Simulation summary

PET-OMAD-S (machine-learned potential) run on MgLaSn (P63/mmc), neutral Mg vacancy, 36-atom cell, from the pure elements (remark: doubtful: it relaxed to a cell whose proportions differ from the given one's by over 8%) finished: defect formation energy = 0.23 eV
LDA run on In2SeS (P63mc) finished: calculated largest eigenvalue gap in the neighborhood of the Fermi level = 0.387 eV, calculated electronic gap between occupied and empty levels = 0.387 eV
r²SCAN run on (101)-oriented Au4LaY surface (P4/mmm, No. 123), slab thickness = 10.4 Å finished: surface energy γ = 1.15 J m⁻²
TM run on GeSc2Se4 (R3m, No. 160), neutral interstitial Li atom (Li_i), 28 atoms per supercell, pure elements as reference (remark: doubtful: it includes the strain energy of another functional's geometry) finished: defect formation energy = -1.68 eV
MACE-MPA-0 (machine-learned potential) run on RuSn5Pb3 (P-62m) finished: elastic stiffness constant C44 = 20.91 GPa, highest phonon frequency at q = 0 for the cell used in the calculation = 140.9 1/cm, ν_H = 0.386, longitudinal sound velocity v_l (polycrystalline) = 2.833 km/s, S-wave velocity of the polycrystalline material = 1.222 km/s, Debye temperature from elastic wave velocities = 137.4 K
optB88-vdW run on N4NbTaTi2 (I4/mmm, No. 139), S atom occupying a N lattice site (SN) (next to 1 Nb, 1 Ta and 4 Ti), substitution level 1/20 (remark: doubtful: it includes the strain energy of another functional's geometry) finished: ΔE_sub = 2.63 eV
HSE06 run on Ga5P3Se3 (Pm, No. 6), I atom occupying a Se lattice site (ISe) (3-fold site), substitution level 1/9 (remark: doubtful: it includes the strain energy of another functional's geometry) finished: ΔE_sub = 2.21 eV
HSE06 run on Au2Si2Y (I4/mmm, No. 139) finished: electronic density of states near the Fermi level (within about 0.4 eV) = 0.205 states/eV per atom
LDA run on (001)-oriented Ir2Nb surface (I4_1/amd, No. 141), slab thickness = 12.0 Å finished: electronic density of states near the Fermi level (within about 0.2 eV) = 0.750 states/eV per atom
PBEsol run on F7In3Se, Br atom occupying a F lattice site (BrF) (site 1 of 3) in a sheet, substitution level 1/21 (remark: doubtful) finished: IP = 7.57 eV
HSEsol run on wurtz-stannite Cu2MgSe4Si finished: calculated largest eigenvalue gap in the neighborhood of the Fermi level = 2.022 eV, calculated electronic gap between occupied and empty levels = 2.022 eV
r2SCAN+rVV10 run on (010)-oriented beta-sodium gallate surface, slab thickness = 3.6 Å finished: IP = 5.59 eV
r²SCAN run on BiCu4In4Sb3 (P-43m, No. 215) finished: volumetric mass density = 7.900 g cm⁻³, mean nearest-neighbour (NN) spacing = 2.779 Å, unit cell dimension a = 6.469 Å, mean nearest-neighbour (NN) distance of antimony for a coordination number of 4 = 2.779 Å, mean nearest-neighbour (NN) distance of bismuth for a coordination number of 4 = 2.869 Å
rVV10 run on tantalum ditelluride (R3m, No. 160) finished: electronic density of states near the Fermi level (within about 0.2 eV) = 0.953 states/eV per atom, mean Fermi speed = 2.526 10⁵ m/s
PBEsol run on CN5Ti2W4 (P3m1, No. 156), B atom occupying a C lattice site (BC), substitution level 1/4 finished: ΔE_sub = 1.11 eV
PBEsol run on Cl6LiNa2Sc (R3, No. 146), Cd atom occupying a Na lattice site (CdNa) (site 2 of 2), substitution level 1/6 finished: ΔE_sub = 3.24 eV
MACE-MPA-0 (machine-learned potential) run on CoPt6Rh2Sc3 (C2/m, No. 12) finished: S-wave velocity of the polycrystalline material = 2.488 km/s, Debye temperature from elastic wave velocities = 330.6 K
r²SCAN run on Sn2GeSi (P63mc) finished: electronic density of states near the Fermi level (within about 0.4 eV) = 0.195 states/eV per atom
PBEsol run on CuMnS4Zr (Imma, No. 74), neutral Mn on the Zr site (MnZr), 28 atoms per supercell, pure elements as reference finished: defect formation energy = 2.79 eV
HSE06+D3 run on Ag2Cl6Hf (P-31m, No. 162), two-dimensional crystal, 3-layer slab (remark: doubtful: the cell may not be fully relaxed) finished: electron affinity = 3.88 eV
PET-MAD-S 1.6+D3(BJ) (machine-learned potential) run on CdHg6Te8Zn (P1, No. 1) finished: isotropic shear modulus μ (Hill approximation) = 12.48 GPa, aggregate Young's modulus Y (VRH) = 34.10 GPa, highest phonon frequency at q = 0 for the cell used in the calculation = 171.8 1/cm, energy of mixing ΔE_mix (reference states: Hg3ZnTe4 and Hg3CdTe4, both in space group Pc) = 0.220 meV atom⁻¹, ν_H = 0.366, longitudinal sound velocity v_l (polycrystalline) = 2.831 km/s
HSE03+SOC run on (110)-oriented HgTl surface (Pm-3m, No. 221), slab thickness = 13.3 Å finished: electronic density of states near the Fermi level (within about 0.2 eV) = 0.460 states/eV per atom
rev-vdW-DF2 run on SSnTe (P2_1/c, No. 14) finished: threshold energy for strong absorption (10 per micrometer) = 1.271 eV, R(589 nm) = 36.48 %, real part of the complex refractive index at 589 nm = 3.290, imaginary part of the refractive index at 589 nm = 1.522, real part of the complex refractive index at 193 nm = 1.638, imaginary part of the refractive index at 193 nm = 1.879
PBEsol run on famatinite-type AsCu3Se4 finished: electronic density of states near the Fermi level (within about 0.4 eV) = 0.398 states/eV per atom
DD-r2SCANH run on CdZn3O4 (R-3m) finished: calculated largest eigenvalue gap in the neighborhood of the Fermi level = 2.605 eV, calculated electronic gap between occupied and empty levels = 2.605 eV; vs measured: CdZn3O4 (alloy, P63mc): band gap = 2.46 eV (film, near-band-edge luminescence)
HSE06 run on body-centered cubic vanadium, Pt on a lattice site (Pt_V), doped with 3.12% platinum finished: electronic density of states near the Fermi level (within about 0.4 eV) = 1.083 states/eV per atom
HSE06 run on (010)-oriented BeS3Zn2 surface (Imm2, No. 44), slab thickness = 5.5 Å finished: mean nearest-neighbour (NN) spacing = 2.174 Å, separation of the film's two opposite outermost atomic planes = 3.676 Å, minimum nearest-neighbour distance = 2.117 Å
HSE06 run on Al4PSb3 (R3m, No. 160), neutral Sb vacancy defect (VSb) (site 1 of 3), 32 atoms/cell finished: calculated largest eigenvalue gap in the neighborhood of the Fermi level = 0.407 eV, calculated electronic gap between occupied and empty levels = 0.000 eV
LAK run on tetradymite-type Sb2SeTe2 (R-3m, No. 166), Ge atom occupying a Te lattice site (GeTe), substitution level 1/14 (remark: doubtful: it includes the strain energy of another functional's geometry) finished: ΔE_sub = 1.62 eV
HSE06 run on (110)-oriented Mn2S4V surface (C2/m, No. 12), slab thickness = 9.2 Å finished: net spin moment = 1.57 μ_B/atom
HSEsol run on TaNb14Sn (P4/mmm), neutral Nb vacancy (site 1 of 5), 32-atom cell finished: electronic density of states near the Fermi level (within about 0.4 eV) = 0.905 states/eV per atom
HSE06 run on Hf4N3Si (P6_3/mmc, No. 194), neutral interstitial C atom (C_i), 48 atoms per supercell, pure elements as reference (remark: doubtful: it includes the strain energy of another functional's geometry) finished: defect formation energy = 0.11 eV